Calculated properties

Q: What does r2SCAN give for tetragonal Fe11 Ga1 Y1 in P4/nmm?
A: The heat of formation is -0.07 eV atom⁻¹.

Q: What does HSE06 give for monoclinic Ag2 Al3 Au4 Ga3 O12 in C2/m?
A: The heat of formation is -1.60 eV atom⁻¹.

Task: estimate the HSE06 result for monoclinic Ca3 Cu1 Li8 N12 P3 Sr3 in P2_1.
Answer: heat of formation -0.85 eV atom⁻¹

Task: estimate the HSE06 result for orthorhombic Al1 O8 Ti3 in Pmmn.
Answer: heat of formation -2.93 eV atom⁻¹

Task: estimate the r²SCAN+rVV10 result for Y5Ge3 in P63/mcm.
Answer: heat of formation -0.95 eV atom⁻¹
As measured, it has a formation enthalpy of -719 kJ/mol (give or take 0.052, at 298 K).

Q: What does r²SCANh give for tetragonal Cr1 Li1 Mn1 O4 in P4_122?
A: The heat of formation is -2.31 eV atom⁻¹.

Q: What does r2SCAN give for tetragonal In4 Pd1 Rh3 in I4/mmm?
A: The heat of formation is -0.52 eV atom⁻¹.

Task: estimate the r2SCAN result for rhombohedral N6 O3 Zr8 in R-3m.
Answer: heat of formation -2.30 eV atom⁻¹

Task: estimate the r2SCAN result for rhombohedral Cs1 Nd1 Se1 Te1 in R3m.
Answer: heat of formation -1.84 eV atom⁻¹

Task: estimate the r2SCAN result for trigonal As1 F4 Hg3 In1 S1 in P3m1.
Answer: heat of formation -1.42 eV atom⁻¹

Task: estimate the r²SCAN+rVV10 result for monoclinic Al1 Cs1 In2 K2 Se6 in C2.
Answer: heat of formation -1.18 eV atom⁻¹

Task: estimate the r2SCAN result for ScTc2 in Fd-3m.
Answer: heat of formation -0.29 eV atom⁻¹

Task: estimate the r2SCAN result for orthorhombic Al5 Cu1 Ga2 in Cmcm.
Answer: heat of formation -0.01 eV atom⁻¹

Task: estimate the r²SCAN+D4 result for tetragonal S2 Si5 in P-4m2.
Answer: heat of formation -0.17 eV atom⁻¹

Q: What does rev-vdW-DF2 give for orthorhombic N1 O4 Sc1 in Cmme?
A: The heat of formation is -1.72 eV atom⁻¹.

Q: What does r2SCAN give for hexagonal B3 Ba5 Br1 O9 in P6_3/m?
A: The heat of formation is -2.89 eV atom⁻¹.